DFT results

| compound | space group | system | method | volume per atom [A^3/atom] | experimental value |
|---|---|---|---|---|---|
| Sc2Pd2Pb | P4/mbm | - | PET-OMAD-S (machine-learned potential) | 19.1 | - |
| Au2CuSn4 intermetallic | No. 12 | (010) plane strained biaxially by +4.5% | r²SCAN | 23.4 | - |
| Ni8Zn5HgGe2 | Cmmm | +1.6% biaxial strain in the (001) plane | SevenNet-0 (machine-learned potential) | 12.8 | - |
| Nb10Mo | C2/m | - | GFN1-xTB (tight binding) | 18.8 | - |
| C9H5N | No. 2 | at 1.5 GPa | PBEsol+D3 | 9.3 | C9H5N (P-1) at ambient pressure: volume 11.28 Å³/atom (120 K, diffraction) |
| Zn3PbCd6S2Te8 | P1 | - | GGA-PBEsol | 30.9 | - |
| NbSbTe | P4/nmm | - | r²SCAN | 23.9 | - |
| Cd7S5SeTe | R3m | at 6 GPa | r²SCAN | 20.3 | - |